Mg₄CoNi (space group C222); MACE-MPA-0 (machine-learned potential); cell volume per atom: 17.3 A^3/atom
layered LiCoO₂ (space group R-3m); PBE; cell volume per atom: 8.2 A^3/atom; vs lab value: volume 8.04 Å³/atom (298 K, diffraction)
hexagonal GeO₂; LDA; cell volume per atom: 12.9 A^3/atom; vs lab value: volume 13.54 Å³/atom (298 K, diffraction)
Bi₂Sb₂STe₅ (space group Pm); PET-OMAD-S+D3(BJ) (machine-learned potential); cell volume per atom: 29.2 A^3/atom
Pb3CdSe2Te2 (space group C2/m); PBEsol; cell volume per atom: 29.2 A^3/atom
In₄As₂PSb (space group P-42m); r2SCAN; cell volume per atom: 29.4 A^3/atom
CdCl₂ (space group R-3m); r²SCAN+D3(BJ); cell volume per atom: 24.7 A^3/atom; vs lab value: volume 24.94 Å³/atom (diffraction)
Sc2AlN3 (space group P-3m1); SevenNet-0 (machine-learned potential); cell volume per atom: 10.5 A^3/atom
HfTiV2O8 (space group Pm); PET-OMat-S (machine-learned potential); cell volume per atom: 17.7 A^3/atom
WTeS (space group C2/m); PBE+D3(BJ); cell volume per atom: 21.0 A^3/atom
NaYZnN₂ (space group I4mm); PBE; cell volume per atom: 15.5 A^3/atom
BiSbSeTe2 (space group C2/m); PBE+D3(BJ); cell volume per atom: 30.6 A^3/atom
Mn (space group Fm-3m); PBE; cell volume per atom: 10.7 A^3/atom; vs lab value: Mn (I-43m): volume 12.20 Å³/atom (diffraction)
CuPt-ordered InGaP2 (space group R3m); r2SCAN; cell volume per atom: 23.0 A^3/atom
CdHgSe₂ (space group P3m1); Stillinger-Weber (force field); cell volume per atom: 27.9 A^3/atom
CaIrO3-type NaMgF₃; PET-MAD-S 1.6 (machine-learned potential); cell volume per atom: 10.9 A^3/atom; vs lab value: NaMgF3 (Pnma): volume 11.21 Å³/atom (200 K, diffraction)
YScAlN₃ (space group C2/c); PBEsol; cell volume per atom: 11.4 A^3/atom
A15 Ta₃Sn; PBEsol; cell volume per atom: 18.2 A^3/atom; vs lab value: volume 18.36 Å³/atom (diffraction)
MgScGaO₄ (space group R3m); SevenNet-0 (machine-learned potential); cell volume per atom: 11.6 A^3/atom
La₄As₃N (space group Pm-3m); RPBE; cell volume per atom: 28.2 A^3/atom
alpha-Zr (space group P6₃/mmc); ADP (force field); cell volume per atom: 23.1 A^3/atom; vs lab value: volume 23.28 Å³/atom (diffraction)
InGa₃As₄ (space group Cm); PBEsol; cell volume per atom: 24.2 A^3/atom
Na₄Zn₃HgAs₄ (space group I-42m); PET-OMat-S (machine-learned potential); cell volume per atom: 21.9 A^3/atom
HfSnC2 (space group Cm); PBEsol; cell volume per atom: 16.1 A^3/atom